| crystal | symmetry | measured | functional | r2SCAN-calculated gap in the absence of spin-orbit effects [eV] |
|---|---|---|---|---|
| CrAl6Ca4O16 | I-4 | - | DFT-r2SCAN | 3.00 |
| MgBa3H8 | P63mc | - | DFT-r2SCAN | 3.10 |
| CdLiSbF6 | P312 | - | DFT-r2SCAN | 3.63 |
| Cs6SI2Br2 | C2/m | - | DFT-r2SCAN | 2.25 |
| PbGa2Br8 | C2/m | - | DFT-r2SCAN | 3.52 |
| In2Se3 (indium(III) selenide) | R-3 | In2Se3 (alpha, 3R rhombohedral, R3m): band gap 1.42 eV (single crystal, UV-vis absorption) | DFT-r2SCAN | 0.16 |
| MgSrAsH | P4/nmm | - | DFT-r2SCAN | 1.68 |
| C6H2F4 (tetrafluorobenzene) | P21/c | - | DFT-r2SCAN | 4.08 |
| YSeCl | Pmmn | - | DFT-r2SCAN | 2.69 |
| WCaBa2N4 | Pmmn | - | DFT-r2SCAN | 1.70 |
| In2SeS2 | P-3m1 | - | DFT-r2SCAN | 0.67 |
| Au2Rb4BrCl | P2/m | - | DFT-r2SCAN | 3.11 |
| C20H14F4N4O2 | P-1 | - | DFT-r2SCAN | 3.59 |
| BiBO3 (bismuth orthoborate) | Pna21 | - | DFT-r2SCAN | 4.08 |
| CaAs2S4 | P1 | - | DFT-r2SCAN | 1.46 |
| V2SrBa2O8 | R-3m | - | DFT-r2SCAN | 4.18 |
| Mg2Na2KH7 | I4/mmm | - | DFT-r2SCAN | 3.96 |
| CuLaSrTeS2 | Cmcm | - | DFT-r2SCAN | 1.26 |
| SnBa2As2 | P21/c | - | DFT-r2SCAN | 0.62 |
| C19H16N2O | P-1 | - | DFT-r2SCAN | 2.88 |
| VAuO4 | Cc | - | DFT-r2SCAN | 1.84 |
| Hf2As2O12S | Cc | - | DFT-r2SCAN | 5.63 |
| LiTl2RhCl6 | P-3m1 | - | DFT-r2SCAN | 1.87 |
| Ba7H12Cl2 | P-6 | - | DFT-r2SCAN | 3.82 |